Simulation summary

- kesterite Cu2ZnSnSe4 (space group I-4), +2% biaxial strain in the (001) plane: PBEsol min. optical phonon freq. at Γ (imag. as negative) 58.30 cm^-1, average κ_L at 300 K 6.674 W/(m K), lattice thermal conductivity κ_⊥ (normal to c) at 300 K 6.773 W/(m K), lattice thermal conductivity κ_L along c at 300 K 6.477 W/(m K), orientation-averaged phonon thermal conductivity at 300 K for isotopically pure material 6.753 W/(m K) [expt.: Cu2ZnSnSe4 (I-4): thermal conductivity 3.75 W/(m K) (at slightly above 300 K, on a pressed powder)]
- tetragonal Ti2Pt2TlSb (space group I-42d): PET-OMat-S (machine-learned potential) min. optical phonon freq. at Γ (imag. as negative) 62.82 cm^-1, average κ_L at 300 K 8.421 W/(m K), lattice thermal conductivity κ_⊥ (normal to c) at 300 K 8.588 W/(m K), lattice thermal conductivity κ_L along c at 300 K 8.088 W/(m K), orientation-averaged phonon thermal conductivity at 300 K for isotopically pure material 8.523 W/(m K)
- AuNa2Ag (space group I-4m2): BEEF-vdW volume 21.9 Å3/atom
- orthorhombic TiVSi2 (space group Immm): PBEsol min. optical phonon freq. at Γ (imag. as negative) 82.54 cm^-1
- trigonal Hf5ZrO3 (space group P31m): optB88-vdW (remark: doubtful: it includes the strain energy of another functional's geometry) formation energy per atom -1.93 eV per atom
- rhombohedral Cu2ZrCl6 (space group R-3): PET-OMat-S+D3(BJ) (machine-learned potential) (remark: without LO-TO splitting) highest optical phonon frequency at Γ 317 cm^-1
- monoclinic InTaSe4 (space group P2/c), under uniaxial strain of +2% in the [100] direction, other dimensions fixed: HISS+SOC (remark: doubtful) calculated E_g 0.50 eV
- monoclinic B5N2P2As (space group Cm): r²SCAN calculated E_g 0.39 eV
- Sc2MoO6 (space group I-42m): TM volume 12.2 Å3/atom
- tetragonal BaLuF5 (space group P4/mmm): HSE06 calculated direct gap E_g,dir 8.778 eV
- tetragonal LiCdPO4 (space group I-4): PBEsol ε(0) 6.4
- orthorhombic IrSi2 (space group Pnnm): HSE06 min. optical phonon freq. at Γ (imag. as negative) 65.85 cm^-1
- rhombohedral Zn2In2O5 (space group R3m): HSE06 a 3.429 Å, unit cell dimension c 34.24 Å, D_calc 6.293 g/cm^3, mean nearest-neighbor separation 2.015 Å
- monoclinic Fr2Ag3Cl5 (space group C2/m), lattice parameters set to Fr2Na3Cl5 values: HSE06 calculated E_g 3.57 eV
- trigonal ZnCd2Se3 (space group P3m1): MN12-SX calculated E_g 1.52 eV [expt.: ZnCd2Se3 (alloy, P63mc): band gap 1.99 eV (295 K, photoluminescence)]
- rhombohedral Hf2RuAl3 (space group R-3m): PET-OMAD-S (machine-learned potential) (remark: without LO-TO splitting) highest optical phonon frequency at Γ 474 cm^-1
- Ruddlesden-Popper Ba2ZrO4, under uniaxial strain of +2% in the [100] direction, other dimensions fixed: vdW-DF E_strain 4.128 meV per atom, uniaxial normal stress (compression negative) 3.571 GPa
- tetragonal Nb3Mn2Pd (space group P4/mmm): SevenNet-0 (machine-learned potential) min. optical phonon freq. at Γ (imag. as negative) 80.19 cm^-1
- orthorhombic NaLi2Zr3Rh3Sn3 (space group Imm2): SG4 (remark: doubtful) m_e* 2.34 m0
- monoclinic SrTiF5 (space group C2/c), at 4.5 GPa: r2SCAN+D3(BJ) volume 12.7 Å3/atom
- trigonal IrTeBr (space group P3m1): r2SCAN+D3(BJ) min. optical phonon freq. at Γ (imag. as negative) 116.0 cm^-1, average κ_L at 300 K 14.60 W/(m K), lattice thermal conductivity κ_⊥ (normal to c) at 300 K 21.23 W/(m K), lattice thermal conductivity κ_L along c at 300 K 1.330 W/(m K), orientation-averaged phonon thermal conductivity at 300 K for isotopically pure material 14.82 W/(m K)
- InB2AlSb4 (space group R3m): GAM volume 25.8 Å3/atom
- monoclinic Lu2BrClI4 (space group Pm): HSE06+D3(BJ) bulk modulus B_0 18 GPa
- trigonal Mg4SiGeO8 (space group P3m1): PBEsol calculated E_g 3.91 eV
- rock-salt cadmium(II) selenide, biaxially strained by -1% in the (001) plane: PBEsol near-Fermi-level density of states (DOS, window half-width ≈ 0.2 eV) 0.293 states/eV per atom, ⟨v_F⟩ 4.230 10⁵ m/s, unscreened plasma energy averaged over polarisation directions 2.185 eV, ħω_p,ab 2.358 eV, c-axis Drude plasma frequency 1.791 eV, orientation-averaged ρλ product 49.70 10⁻¹⁶ Ω m²
- monoclinic Cu2HgSnSe2STe (space group Cm): r²SCAN calculated E_g 0.00 eV
- tetragonal Hf2Ru (space group P4/mmm): HSE06 calculated E_g 0.00 eV
- CuLu3Sb2Te2 (space group P-4m2): PBEsol (remark: without LO-TO splitting) highest optical phonon frequency at Γ 171 cm^-1
- cubic KYRuH6 (space group F-43m): N12 min. optical phonon freq. at Γ (imag. as negative) 117.2 cm^-1, one-third of the trace of the high-frequency dielectric tensor 5.300, n_∞ (orientational average) 2.302, n_e − n_o 0.000
- TiSi (space group Cmcm): LDA near-Fermi-level density of states (DOS, window half-width ≈ 0.2 eV) 0.395 states/eV per atom, ⟨v_F⟩ 3.255 10⁵ m/s
- Cd2PbS2Te (space group Imm2), on the lattice of Cd2HgS2Te: mBEEF calculated E_g 1.54 eV
- Ti2S3Se (space group C2/m), on the lattice of Zr2S3Se: rVV10 calculated E_g 0.48 eV